According to HSE06+D3, F in R-3m (at 1.5 GPa) has a calculated Eg^dir of 5.819 eV. According to DFT-PBEsol, Au1 Co1 In4 in P4/mmm (remark: without LO-TO splitting) has a highest phonon wavenumber at q = 0 (without LO–TO splitting) of 197 1/cm. According to DFT-HSE06, Al2 B2 N5 Y1 in Imm2 has a formation enthalpy of -0.92 eV atom⁻¹. Experimentally, CuAlS2 (I-42d) has a highest zone-centre phonon of 446 cm⁻¹ (single crystal, 300 K, Raman scattering). According to DFT-r2SCAN, chalcopyrite CuAlS2 in I-42d (remark: without LO-TO splitting) has a highest phonon wavenumber at q = 0 (without LO–TO splitting) of 442 1/cm. At the DFT-r2SCAN level, Cl4 In2 K1 Tl1 in P2/m shows a crystal density of 3.927 g/cc, a mean nearest-neighbor separation of 3.169 angstrom, an a-axis length of 7.818 angstrom, a b of 4.498 angstrom, a c of 7.833 angstrom and a lattice parameter β (conventional cell) of 109.3 deg. Measurements on SiC (6H, P63mc) at ambient pressure find a band gap of 3.02 eV. At the DFT-HSE06 level, 10H-SiC in P3m1 (at 12 GPa) shows a calculated bandgap of 2.94 eV. According to DFT-r2SCAN, Al1 Mo1 Nb2 in Ama2 has a formation enthalpy of -0.24 eV atom⁻¹. According to DFT-PBEsol, La1 Na2 S3 Sc1 Se1 in Pm (on the lattice of Na2YScSeS3) (remark: without LO-TO splitting) has a highest phonon wavenumber at q = 0 (without LO–TO splitting) of 299 1/cm.